Within PET-OMat-S (machine-learned potential), TiPdGe [P-62m, No. 189] (ε_[11-20] = +1%, uniaxial) is found to have an energy relative to the unstrained cell of 0.545 meV/atom and a uniaxial stress, positive in tension of 1.161 GPa.

Within SevenNet-l3i5 (machine-learned potential), Au2SbCuIn2 [P-4m2, No. 115] is found to have a shear modulus (Hill average) of 3.16 GPa, a Young's modulus (Hill average) of 9.34 GPa, an elastic constant C11 of 73.14 GPa, an elastic constant C12 of 71.03 GPa, an elastic constant C13 of 62.99 GPa and an elastic constant C33 of 77.94 GPa.

CsBe2Cl5 [C2, No. 5] was studied in PET-OMat-S (machine-learned potential), where its energy of formation equals -1.80 eV/atom.

Within r²SCAN, normal spinel magnesium aluminum oxide (ε_[110] = +1%, uniaxial) (remark: without LO-TO splitting) is found to have a top optical phonon of 766 cm-1. Experimentally, unstrained MgAl2O4 (cubic spinel, Fd-3m) has a highest zone-centre phonon of 782 cm⁻¹ (single crystal, Raman spectroscopy).

CsYLuF7 [Amm2] was studied in PBEsol, where its energy of formation equals -3.88 eV/atom.

Rb2NaInI4 [P2/m] was studied in WC, where its volume equals 42.5 Å³/atom.

Within PBEsol+SOC, WSi [P4/nmm] is found to have a calculated band gap of 0.00 eV.

B2NP [P-4m2, No. 115] ((110) in-plane biaxial strain of +1.2%) was studied in r²SCAN, where its lowest optical phonon at the zone centre (negative if imaginary) equals 264.4 cm⁻¹, its mean lattice thermal conductivity at 300 K equals 61.77 W/(m K), its lattice thermal conductivity across the c axis at 300 K equals 67.54 W/(m K), its lattice thermal conductivity along the c axis at 300 K equals 50.23 W/(m K) and its mean lattice thermal conductivity at 300 K with a single isotope of each element equals 64.66 W/(m K).

LaBiV2O8 [I-4m2, No. 119] was studied in r²SCAN, where its bulk modulus equals 120 GPa.

Cs2BiOF5 [I4mm, No. 107] was studied in SevenNet-l3i5 (machine-learned potential), where its shear modulus (Hill average) equals 4.86 GPa, its Young's modulus (Hill average) equals 12.67 GPa, its elastic constant C11 equals 16.98 GPa, its elastic constant C12 equals 8.54 GPa, its elastic constant C13 equals 7.53 GPa and its elastic constant C33 equals 15.80 GPa.

YCuSTe [R-3m] was studied in r²SCAN, where its energy of formation equals -1.32 eV/atom.

ordered Hf0.5Zr1.5Au [P4mm, No. 99] was studied in vdW-DF-cx, where its volume equals 20.4 Å³/atom.

Within PBEsol, K2Na2MgZn3P4 [Fmm2, No. 42] is found to have a shear modulus (Hill average) of 21.02 GPa, a Young's modulus (Hill average) of 51.73 GPa, a highest zone-centre vibration of the computed cell of 338.5 cm⁻¹, an energy of mixing from KNaMg2P2 and KNaZn2P2 in the P4mm structure of 0.345 meV/atom, a Poisson's ratio (Hill average) of 0.230 and a longitudinal speed of sound in a polycrystal of 4.422 km/s.

Within HSE06, MgV2O6 [C2/m] (-3.6% uniaxial strain along [100]) (remark: doubtful: a label or description may not fit the structure that was computed) is found to have a calculated band gap of 4.29 eV.

HfTaNi2Ge4 [P4mm, No. 99] was studied in HSE06, where its calculated band gap equals 0.00 eV.

Within B3LYP, GaAl2P3 [Imm2, No. 44] ([100] axis strained by +2%, remaining dimensions unchanged) is found to have a calculated smallest direct gap of 3.320 eV.

PtPd3 [Pmm2, No. 25] was studied in r²SCAN+SOC, where its volume equals 15.1 Å³/atom.

Within HSE06+D3, TiClI3 [P63mc] (at 6 GPa) is found to have a change in volume of -31.69 %.

NbPt2 [Fd-3m] was studied in PBEsol, where its bulk modulus equals 267 GPa.

Within SevenNet-0 (machine-learned potential), Ba4CuAuO4Cl2 [C2/m, No. 12] is found to have a transverse speed of sound in a polycrystal of 1.717 km/s and an elastic Debye temperature of 193.8 K.

Within HISS, Cr2Rh [Fd-3m, No. 227] is found to have a lowest optical phonon at the zone centre (negative if imaginary) of -356.2 cm⁻¹.

Within vdW-DF3-opt1, Zr2ZnN [Cmcm, No. 63] is found to have a calculated band gap of 0.00 eV.

Within HSE06, Heusler Co2FeSi (ε_[001] = -3.6%, uniaxial) is found to have a volume of 10.9 Å³/atom.

Within HSE06, TiV2C [Cmcm] is found to have a lowest optical phonon at the zone centre (negative if imaginary) of 190.3 cm⁻¹.